First-principles data

MACE-MPA-0 (machine-learned potential) predicts that HfZr2TiN4 (space group C2) has a V/N of 11.5 A^3/atom.
PBEsol predicts that Mn4FePtNi4 (space group P4mm) has a V/N of 12.1 A^3/atom.
LDA gives CaCd (space group Fd-3m) a V/N of 22.7 A^3/atom.
PET-MAD-S 1.6 (machine-learned potential) gives Fr2ZnCdAs2 (space group P-6m2) ((0001) in-plane biaxial strain of +1.5%) a V/N of 35.1 A^3/atom.
HSE06 predicts that Hf5Bi4 (space group I4/m) ((001) in-plane biaxial strain of +1.6%) has a V/N of 26.7 A^3/atom.
PBEsol predicts that MgHgSn2As4 (space group I-4) has a V/N of 27.9 A^3/atom.
HSE06+D3 gives C4OS5 (space group Pc) (under 2 GPa pressure) a V/N of 16.6 A^3/atom. As measured, C4OS5 (Pc) at ambient pressure has a volume of 18.66 Å³/atom (294 K, diffraction).
HSE03 gives Hf3Pd2Sn3 (space group P-62m) a V/N of 20.4 A^3/atom.
MS2 gives MnAu2Sn (space group Fm-3m) a V/N of 18.0 A^3/atom.
r2SCAN gives Ti3HfCN3 (space group P4/mmm) a V/N of 10.3 A^3/atom.
PBEsol predicts that Ta12Cu3Ni (space group I4/mmm) has a V/N of 16.1 A^3/atom.
rev-vdW-DF2 predicts that Hf3PtS8 (space group P-3m1) has a V/N of 21.1 A^3/atom.
HSE06 predicts that MgBeHg4S6 (space group Cm) has a V/N of 23.0 A^3/atom.
HSE06 predicts that CsLaSTe (space group R3m) has a V/N of 37.7 A^3/atom.
PET-MAD-S 1.6 (machine-learned potential) predicts that LuBiO4 (space group P21/c) (uniaxially strained by +0.5% along [001]) has a V/N of 13.1 A^3/atom.
PBEsol gives CrB-type YSi (space group Cmcm) a V/N of 21.0 A^3/atom.
r2SCAN predicts that Ag4Sn3Se8 (space group R-3m) (-0.8% biaxial strain in the (11-20) plane) has a V/N of 24.8 A^3/atom.
EAM (force field) gives TiNi5 (space group F-43m) a V/N of 12.2 A^3/atom.
LDA predicts that Pb3P4 (space group P-43m) (remark: doubtful: this method may have relaxed the cell to another structure than the given one) has a V/N of 24.2 A^3/atom.
r2SCAN gives HfWTi2Si4 (space group Pmm2) (under 9 GPa pressure) a V/N of 14.6 A^3/atom.
PBEsol predicts that TiInF6 (space group R-3) (remark: doubtful) has a V/N of 14.4 A^3/atom.
vdW-DF2 predicts that Ta3Pb (space group I-42m) has a V/N of 22.1 A^3/atom.
r2SCAN predicts that Pb2Sn2MgCdS6 (space group C2) has a V/N of 23.6 A^3/atom.
PBEsol predicts that wurtzite MgTe (space group P63mc) (-4.5% uniaxial strain along [11-20]) has a V/N of 32.9 A^3/atom. In experiments on unstrained MgTe (P63mc), the volume is 33.00 Å³/atom (diffraction).
r2SCAN+SOC gives BaIn6Sn2 (space group P4/mmm) a V/N of 29.5 A^3/atom.
EAM (force field) gives Zr8Cu2FeNi (space group P422) a V/N of 18.0 A^3/atom.
PBEsol predicts that trigonal barium disilicide (space group P-3m1) has a V/N of 24.4 A^3/atom. As measured, it has a volume of 25.20 Å³/atom (diffraction).
PBEsol gives Ba2SeH2 (space group I4/mmm) (+1.6% uniaxial strain along [100]) a V/N of 23.4 A^3/atom.
MS0 gives MgCdGe (space group F-43m) a V/N of 22.0 A^3/atom.
r2SCAN+D3(BJ) gives HfTiSSe2Te (space group Pm) a V/N of 24.6 A^3/atom.
PET-MAD-S 1.6 (machine-learned potential) gives CuS (space group P63/mmc) a V/N of 14.6 A^3/atom. In the lab, CuS (Cmcm) shows a volume of 16.71 Å³/atom (8 K, diffraction).
HSE06+D3 predicts that CS2 (carbon disulfide) (space group Cmce) (under 2 GPa pressure) has a V/N of 22.9 A^3/atom.